DFT results

crystal, symmetry, system, method, atomic volume [A^3/atom], measured
Zr4CN, "I41md, no. 109", -, DFT (r2SCAN), 16.7, -
trigonal Cs3Sb2Br9, P-3m1, -, DFT (r2SCAN), 38.6, volume = 37.80 Å³/atom (diffraction)
2H-MoTe2, P63/mmc, no spin, r²SCAN+rVV10, 25.7, MoTe2 (P63/mmc): volume = 24.96 Å³/atom (diffraction)
barite-type BaSeO4, -, -, r²SCAN+rVV10, 15.5, volume = 15.65 Å³/atom (diffraction)
wurtzite ZnTe, -, -, DFT (r2SCAN), 28.6, volume = 27.59 Å³/atom (diffraction)
ZrVFe, "Amm2, no. 38", -, DFT (r2SCAN), 15.7, -
Ir2BeAl, "Fm-3m, no. 225", -, DFT (r2SCAN), 12.2, -
HfZr2N3, "P-3m1, no. 164", -, r²SCAN+rVV10, 11.8, -